- Ni2In (space group Fd-3m): LDA density of states within about 0.2 eV of the Fermi level 1.212 states/eV per atom
- VCrSe4 (space group P2/m): r2SCAN+rVV10 density 5.647 g/cm³, mean distance to the nearest neighbour 2.489 Å, mean distance from V to its 6 nearest neighbours 2.492 Å, mean distance from Cr to its 6 nearest neighbours 2.493 Å
- K4Na2PSb (space group P-6m2): HISS calculated band gap 1.06 eV
- VRh (space group Cmmm), +4.5% biaxial strain in the (100) plane: HSE06 volume 14.0 Å³ per atom; vs experiment: unstrained VRh (P4/mmm): volume = 13.58 Å³/atom (diffraction)
- aluminium monotelluride (space group R3m), at 3 GPa: r2SCAN+D3(BJ) volume 28.5 Å³ per atom
- TiNiCuSi2 (space group I-4m2): PBEsol elastic constant C33 298.3 GPa, elastic constant C44 78.19 GPa, Poisson's ratio (Hill average) 0.322, longitudinal speed of sound in a polycrystal 6.694 km/s, transverse speed of sound in a polycrystal 3.430 km/s, elastic Debye temperature 487.8 K
- Ba2RuCdO6 (space group C2/m): HSE06 (remark: doubtful: the cell isn't fully relaxed) calculated band gap 1.00 eV
- TiMnRhGe (space group F-43m): PBEsol volume 12.9 Å³ per atom
- Na8SeS3 (space group Pm-3m): r²SCAN volume 23.5 Å³ per atom
- CdZn3GeO6 (space group R3m), on the lattice of CdZn3SnO6: SevenNet-0+D3(BJ) (machine-learned potential) (remark: without LO-TO splitting) highest zone-center phonon 575 cm⁻¹
- MnBeGeSiAs4 (space group I-4): PBEsol formation energy -0.01 eV per atom
- thorium nitride fluoride (space group R-3m), +1.5% biaxial strain in the (0001) plane: r²SCAN calculated band gap 2.60 eV; vs experiment: unstrained ThNF (R-3m): band gap = 3.0 eV (approximate experimental value)
- MgZn2In2O6 (space group R3m), +2% biaxial strain in the (11-20) plane, other dimensions held: r²SCAN lowest optical phonon at the zone centre (negative if imaginary) 57.06 cm⁻¹, mean electronic relative permittivity 4.147, long-wavelength refractive index (mean over directions) 2.037
- MnNi3Ga2 (space group P-3m1), +1.5% biaxial strain in the (0001) plane: PBEsol magnetic moment 0.65 μB per atom
- B-type yttrium(III) oxide, +2.25% uniaxial strain along [100]: HSE06 longest distance from Y to its first shell of neighbours 2.776 Å, mean transverse strain -0.613 %
- InGa2AlP4 (space group I-4): r2SCAN+D4 volume 21.4 Å³ per atom
- AgHg2GaTe4 (space group I-42m): PBEsol bulk modulus 45 GPa
- MnGa2Al6 (space group P-62m): HSE06 volume 15.6 Å³ per atom
- Ba3SrTa2Se9 (space group P-3m1): r²SCAN volume 31.3 Å³ per atom
- laitakarite (Bi4Se3) (space group R-3m), +2% biaxial strain in the (0001) plane: GFN1-xTB (tight binding) energy relative to the unstrained cell 4.681 meV/atom, mean in-plane stress, positive in tension 1.366 GPa
- CdZn2Te3 (space group Cc): GW (G0W0@r2SCAN) calculated band gap 2.14 eV
- Rh4CuAl5 (space group P-6m2): optB86b-vdW formation energy -0.64 eV per atom
- L12 Pt3Ag, +1% uniaxial strain along [110]: EAM (force field) lowest optical phonon at the zone centre (negative if imaginary) 99.53 cm⁻¹
- TaMnRh2 (space group P4/mmm): HSE06 (remark: doubtful: it relaxed to a cell whose proportions differ from the given one's by over 8%) magnetic moment 1.00 μB per atom